{"formula": "LiSrSF", "sg": "No. 129", "xc": "DFT-HSE06", "cell volume per atom [A^3/atom]": 17.5}
{"formula": "CoU2O6", "sg": "No. 71", "xc": "r2SCAN+U", "cell volume per atom [A^3/atom]": 12.2}
{"formula": "K2CuMnCl6", "sg": "No. 36", "xc": "r2SCAN+U+rVV10", "cell volume per atom [A^3/atom]": 23.2}
{"formula": "HgSi2H6", "sg": "No. 14", "xc": "r2SCAN+D4", "cell volume per atom [A^3/atom]": 14.5}
{"formula": "Ti5SiAs2", "sg": "No. 69", "xc": "DFT-r2SCAN", "cell volume per atom [A^3/atom]": 15.6}
{"formula": "NaTl2", "sg": "No. 227", "xc": "DFT-r2SCAN", "cell volume per atom [A^3/atom]": 31.4}
{"formula": "CaCoMnO5", "sg": "No. 2", "xc": "PBE+U", "cell volume per atom [A^3/atom]": 11.8}
{"formula": "stannite Cu2CoSnSe4", "xc": "r2SCAN+rVV10", "cell volume per atom [A^3/atom]": 22.3, "experiment": "volume = 22.72 Å³/atom (diffraction)"}
{"formula": "Zr3Pd3Ga2Sb", "sg": "No. 156", "xc": "DFT-r2SCAN", "cell volume per atom [A^3/atom]": 20.2}
{"formula": "lizardite-1T (Mg3Si2O5(OH)4)", "xc": "r2SCAN+D3", "cell volume per atom [A^3/atom]": 9.7, "experiment": "volume = 9.94 Å³/atom (diffraction)"}
{"formula": "LiY3Pt3Pb3", "sg": "No. 156", "case": "treated as non-magnetic", "xc": "DFT-r2SCAN", "cell volume per atom [A^3/atom]": 23.0}
{"formula": "chalcopyrite CdSiAs2", "sg": "No. 122", "xc": "HSEsol", "cell volume per atom [A^3/atom]": 23.3}